DFT results

Task: estimate the WC result for EuGe2-type barium disilicide (-3% uniaxial strain along [1-100]).
Answer: N(E) within ~0.2 eV of EF 0.316 states/eV per atom, ⟨vF⟩ 5.724 10⁵ m/s, E_strained − E_unstrained 6.254 meV per atom and σ_uniaxial (tensile > 0) -2.527 GPa

Task: estimate the r²SCAN result for InHf4C3 (#194).
Answer: enthalpy of formation -1.04 eV atom⁻¹

Task: estimate the HSE06 result for Cu2I4BrCl (#6).
Answer: enthalpy of formation -0.35 eV atom⁻¹

Q: What does r²SCAN give for Al2Ni3LiHf2 (#156)?
A: The cell volume per atom is 14.5 Å^3/atom.

Q: What does r²SCAN give for Li9NO3 (#221)?
A: The enthalpy of formation is -1.43 eV atom⁻¹.

Task: estimate the rVV10 result for As2O3 (R3m) (remark: doubtful: it relaxed to a cell whose proportions differ from the given one's by over 8%).
Answer: enthalpy of formation -1.22 eV atom⁻¹
In the lab, As2O3 (phase not stated) shows a formation enthalpy of -154.1 kcal/mol (298 K).

Q: What does PBEsol give for Al5FeY3 (#189) (remark: not the ground state; without LO-TO splitting)?
A: The highest Γ-point phonon frequency is 306 cm⁻¹.

Q: What does PBEsol give for In7P4As3 (R3m)?
A: The cell volume per atom is 26.6 Å^3/atom.

Task: estimate the PET-MAD-S 1.6+D3(BJ) (machine-learned potential) result for W2BiCuO8 (#1) (remark: doubtful).
Answer: cell volume per atom 13.1 Å^3/atom
In experiments on W2BiCuO8 (P1), the volume is 13.12 Å³/atom (diffraction).

Task: estimate the PBEsol result for TcNa2FCl5 (#107).
Answer: enthalpy of formation -1.31 eV atom⁻¹

Q: What does HSE06 give for USbBi (#129) (+2.4% biaxial strain in the (001) plane)?
A: The net magnetic moment μ is 0.00 μ_B/atom.

Q: What does r²SCAN give for Sn4LiKCl10 (#97)?
A: The lattice parameter a is 7.872 angstrom, the length of lattice vector c is 13.91 angstrom, the ρ is 3.372 g/cm³ and the mean nearest-neighbor separation is 2.706 angstrom.

Q: What does LDA give for SnHf4C3 (#194)?
A: The N(E) within ~0.4 eV of EF is 0.242 states/eV per atom.

Q: What does SCAN give for Pt6TiY (#123)?
A: The N(E) within ~0.2 eV of EF is 0.481 states/eV per atom.

Task: estimate the v2-sregTM result for Ga2Mg5Bi (I4/mmm) (-0.8% biaxial strain in the (001) plane).
Answer: N(E) within ~0.2 eV of EF 0.407 states/eV per atom

Q: What does HSE06+D3 give for ZrHfSeO5 (#6) (-0.5% uniaxial strain along [010])?
A: The calculated bandgap energy is 1.93 eV.